How well do first-principles methods describe CsPr(SO4)2 (Pnna)?

Density
- experiment: 4.236 g/cm³ (orthorhombic, single crystal, X-ray density)
- experiment: 4.2 g/cm³ (orthorhombic, single crystal, directly measured density)
- calculated, r²SCAN: 4.13 g/cm³

Volume
- experiment: 15.23 Å³/atom (diffraction)
- calculated, r²SCAN: 15.59 Å³/atom